Computed values

Calculations on ZrCu (Cm) with r2SCAN yield a mass density of 7.40 g/cm³, an energy relative to the most stable decomposition products of 21 meV per atom, an E_coh of 4.93 eV/atom and a density of states at the Fermi level of 0.88 per eV per atom. Measurements on ZrCu (amorphous) find a density of 7.3 g/cm³ (melt-spun metallic glass ribbon).
With r2SCAN, we obtain for LiBiSCl₂ (Cmcm) a volume per atom of 22.3 A^3/atom.
With r2SCAN, we obtain for niobium trifluoride (NbF₃) (Ibam) an E_form of -2.96 eV/atom.
With r2SCAN+rVV10, we obtain for CuInSiTe₄ (I4̄) a mass density of 5.51 g/cm³, an energy relative to the most stable decomposition products of 18 meV per atom and an E_coh of 3.31 eV/atom.
Calculations on Sr₁₁Bi₃N₃Te₂ (P4mm) with r2SCAN yield a magnetic moment of 0.00 μB per atom.
Calculations on InBr (Cmcm) with AFQMC on cohesion (with the RPA's size correction) yield an AFQMC atomization energy per atom of 2.82 eV/atom and a relative correlation contribution to the cohesive energy of 47 %.
With HSE06, we obtain for RuSeS (P2₁3) a calculated lowest direct bandgap of 1.71 eV.
With r2SCAN, we obtain for Na3Y2GaO6 (C2/m) a mass density of 4.52 g/cm³, an energy relative to the most stable decomposition products of 80 meV per atom and an E_coh of 5.25 eV/atom.
With r2SCAN, we obtain for InAlO₃ (R3m) a mass density of 5.80 g/cm³ and an E_coh of 5.44 eV/atom.
With r2SCAN+U, we obtain for Ca2CoRuO5 (Cc) a maximum atomic magnetic moment μ_max of 2.42 Bohr magnetons, a volume magnetization μ_0M of 0.10 T and an abs(P(E_F)) of 100 %.
Calculations on Cs₅SeI₃ (P6₃/mcm) with r2SCAN+rVV10 yield a first-step mass loss due to I release of 33.9 %.
With r2SCAN, we obtain for CaTiN₂ (Pmmn) (nonmagnetic calculation) a volume per atom of 13.4 A^3/atom. When CaTiN2 (Pmmn) is measured, the volume is 13.41 Å³/atom (293 K, diffraction).